Crystal, Space group, System, Theory, Remark, Top optical phonon [cm⁻¹], experiment
lanthanum aluminum antimonide La6AlSb, P4/mmm, -, PET-OMat-S (machine-learned potential), without LO-TO splitting, 166, -
Cu3TeS3Cl, R3m, -, GGA-PBE, without LO-TO splitting, 332, "highest zone-centre phonon = 359 cm⁻¹ (powder, Raman)"
cubic lead(II) titanate, Pm-3m, -, CHGNet 0.3.0 (machine-learned potential), without LO-TO splitting, 392, "PbTiO3 (tetragonal perovskite, P4mm): highest zone-centre phonon = 626.8 cm⁻¹ (ceramic, 300 K, unpolarised Raman)"
barium calcium titanium oxide BaCaTi2O6, Fm-3m, using the BaSrTi2O6 cell parameters, GGA-PBEsol, without LO-TO splitting, 782, -
indium gallium telluride InGaTe2, R3m, -, SevenNet-l3i5+D3(BJ) (machine-learned potential), without LO-TO splitting, 228, -
YSc2GaN4, I4/mmm, -, r²SCAN+D3(BJ), without LO-TO splitting, 542, -
MgO, P42/mnm, -, PET-OMat-S (machine-learned potential), without LO-TO splitting, 596, "MgO (rocksalt, Fm-3m): highest zone-centre phonon = 396 cm⁻¹ (single crystal, 300 K, infrared spectroscopic ellipsometry)"
platinum nickel germanide Pt4Ni2Ge3, Amm2, -, PET-OMat-S (machine-learned potential), without LO-TO splitting, 255, -
indium aluminum antimonide InAl2Sb3, P3m1, under 1.5 GPa, GGA-PBEsol, without LO-TO splitting, 327, -
titanium platinum silicide TiPtSi, Pnma, "(001) plane strained biaxially by +1.6%, remaining dimensions unchanged", GGA-PBE, without LO-TO splitting, 414, -
Cs3Na2Br5, I4/mmm, -, GGA-PBEsol, without LO-TO splitting, 158, -
lithium carbide LiC, Immm, "(001) plane strained biaxially by +2.4%, remaining dimensions unchanged", GGA-PBEsol, without LO-TO splitting, 1869, "unstrained LiC (Immm): highest zone-centre phonon = 1872 cm⁻¹ (powder, Raman at room temperature)"
Nb2Si3C5, R3m, -, MACE-MPA-0 (machine-learned potential), without LO-TO splitting, 772, -
magnesium zinc oxide MgZnO2, R-3m, "ε_[0001] = +2%, uniaxial", GGA-PBEsol, without LO-TO splitting, 609, -
SiGe7, P-43m, "(110) biaxial strain, ε = -1%", r²SCAN, without LO-TO splitting, 399, -
rutile titanium(IV) oxide, -, under +3.6% shear between [110] and [001], vdW-DF, without LO-TO splitting, 763, "unstrained TiO2 (rutile, P42/mnm): highest zone-centre phonon = 826 cm⁻¹ (Raman-active B2g mode)"
rock salt lead monotelluride, Fm-3m, "ε_[001] = -2%, uniaxial", GGA-PBE, without LO-TO splitting, 53, "unstrained PbTe (rocksalt, Fm-3m): highest zone-centre phonon = 25.81 cm⁻¹ (single crystal, 100 K, inelastic neutron scattering)"
MoSnInYS8, I-4m2, -, PET-MAD-S 1.6 (machine-learned potential), without LO-TO splitting, 504, -
Ru4GeSi3, R3, -, GGA-PBE, without LO-TO splitting, 424, -
ditantalum pentoxide (Ta2O5), Cmmm, -, GGA-PBEsol, without LO-TO splitting, 855, -
calcium lanthanum sulphide (CaLa2S4), I-42d, "(001) biaxial strain, ε = -1%", GGA-PBEsol, without LO-TO splitting, 293, -
AgO4I, I-42m, -, PBE+D3(BJ), without LO-TO splitting, 764, -
Pt2GeSi, Pmc2_1, -, MACE-MPA-0 (machine-learned potential), without LO-TO splitting, 348, -
cadmoselite (cadmium(II) selenide), -, "ε_[0001] = +2%, uniaxial", PET-OMAD-S+D3(BJ) (machine-learned potential), without LO-TO splitting, 190, -
Al4GaAs4P, R3m, -, MACE-MPA-0 (machine-learned potential), without LO-TO splitting, 409, -
Al3P2As, Imm2, -, LDA, without LO-TO splitting, 437, -
cubic strontium zirconium trioxide, Pm-3m, under 1.5 GPa, rigid-ion Morse (force field), without LO-TO splitting, 889, -
SiSn, P6_3mc, "(0001) plane strained biaxially by +1%, remaining dimensions unchanged", CHGNet 0.3.0 (machine-learned potential), without LO-TO splitting, 303, -
barium aluminum germanide BaAlGe, P-6m2, "(0001) biaxial strain, ε = +0.75%", PET-OMAD-S (machine-learned potential), without LO-TO splitting, 326, -
Sr-Sn-Bi compound SrSnBi2, I4/mmm, -, BLYP, doubtful: it relaxed to a cell whose proportions differ from the given one's by over 8%; without LO-TO splitting, 105, -
trigonal tellurium, -, "ε_[1-100] = +0.75%, uniaxial", PET-OMAD-S (machine-learned potential), without LO-TO splitting, 134, unstrained Te (P3221): highest zone-centre phonon = 141 cm⁻¹ (Raman at room temperature)
Al4PAs3, P-4m2, -, PBE+D3(BJ), without LO-TO splitting, 436, -